DFT results

With HSE06, we obtain for BrClPb(110) (space group Pnma) (7.8 Å thick film) a conduction band minimum below the vacuum level of 3.13 eV.
Calculations on PdTe2Zr6(10-10) (space group P-62m) (6.7 Å thick film) with r²SCAN+SOC yield a density of states within about 0.2 eV of the Fermi energy of 1.531 states/eV per atom.
With PBEsol, we obtain for Ba2Li3N4Nb(001) (space group C2/c) (14.3 Å thick film) a conduction band minimum below the vacuum level of 1.34 eV.
Calculations on CrMn2TiZr2 (space group Cmcm) with HSE06 yield a calculated energy band gap of 0.00 eV.
Calculations on PdRu3Sc4 (space group P4/mmm) with r²SCAN-L yield a density of states within about 0.4 eV of the Fermi energy of 0.570 states/eV per atom.
Calculations on a neutral Si vacancy (site 7 of 11) in Sn2GeSi11 (space group Cm) (42-atom cell) with r²SCAN yield a calculated HOMO-LUMO gap of 0.000 eV.
Calculations on AsSbSe2U2 (space group P21/m) with MACE-MPA-0 (machine-learned potential) yield a mean atomic volume of 23.4 Å3/atom.
With r²SCAN, we obtain for a sheet of Cu2SnBr6 an ionization potential (IP) of 5.98 eV.
Calculations on F4GeSi3Sr4 (space group Pm) with PBEsol yield an effective mass of electrons of 0.28 m_0.
With r²SCAN+SOC, we obtain for Ga substituting for Al in Sc3Pt2Al (space group C2/m) (1 in 6) (remark: doubtful: it includes the strain energy of another functional's geometry) a substitution energy of -0.23 eV.
Calculations on ordered RuGe0.5Si0.5 (space group P21) with PBEsol (remark: doubtful: the gap is so narrow that the bands may be crossed or inverted) yield a calculated energy band gap of 0.14 eV. In experiments on RuGe0.5Si0.5 (alloy, P213), the band gap is 0.2 eV (electrical transport).
Calculations on the (10-10) surface of Hf2Si (space group P-62m) (6.3 Å film) with r²SCAN+SOC yield a surface formation energy of 2.35 J/m^2.
Calculations on the neutral point defect H_i in Al3IrMg2 (space group R-3m) (relative to the pure elements, supercell of 24 atoms) with r²SCAN yield an E_form of 0.45 eV.
With PBEsol, we obtain for Ge3Se2Te(010) (space group P21/m) (8.1 Å thick film) a conduction band minimum below the vacuum level of 4.19 eV.
Calculations on CuHfMgZn (space group F-43m) with r²SCAN yield a density of states within about 0.2 eV of the Fermi energy of 0.370 states/eV per atom and a Fermi velocity averaged over the Fermi surface of 6.755 10⁵ m/s.
With HSE06, we obtain for the neutral point defect F_i in scheelite-type BaO4W (supercell of 24 atoms) a calculated largest E_g near the Fermi energy of 2.910 eV, a calculated HOMO-LUMO gap of 2.835 eV, a M_tot per cell of 1 Bohr magnetons and a maximum spin magnetic moment on a single atom of 0.584 Bohr magnetons.
With r²SCAN, we obtain for AlGeSc(100) (space group C2/m) (16.4 Å thick film) a density of states within about 0.2 eV of the Fermi energy of 0.458 states/eV per atom.
Calculations on AsSc3Se2(010) (space group C2/m) (5.7 Å thick film) with PBEsol yield a vacuum work function of 3.62 eV.
Calculations on Fe2P2TaV (space group Pmn21) with MS1 (remark: doubtful: it includes the strain energy of another functional's geometry) yield an E_f of -0.72 eV atom⁻¹.
With r²SCAN+SOC, we obtain for LaAg2Al3 (space group P6/mmm) a density of states within about 0.4 eV of the Fermi energy of 0.299 states/eV per atom.
With r²SCAN+rVV10, we obtain for CdMgO4Zn2 (space group I-4) a calculated largest E_g near the Fermi energy of 1.300 eV and a calculated HOMO-LUMO gap of 1.300 eV.
Calculations on the neutral point defect Va_H in H6Mg2Ru (space group Fm-3m) (supercell of 72 atoms) with DSH (remark: doubtful) yield a calculated largest E_g near the Fermi energy of 2.062 eV.
With MGGAC, we obtain for a slab cut parallel to the (100) plane of AgMgSr (thickness t ≈ 8 Å (ordered-cell indices), Cu substitution at the outermost Ag sites) (remark: doubtful) a density of states within about 0.2 eV of the Fermi energy of 0.564 states/eV per atom.
With r²SCAN, we obtain for AsGeNb(100) (space group P4/nmm) (10.7 Å thick film) a surface formation energy of 1.61 J/m^2.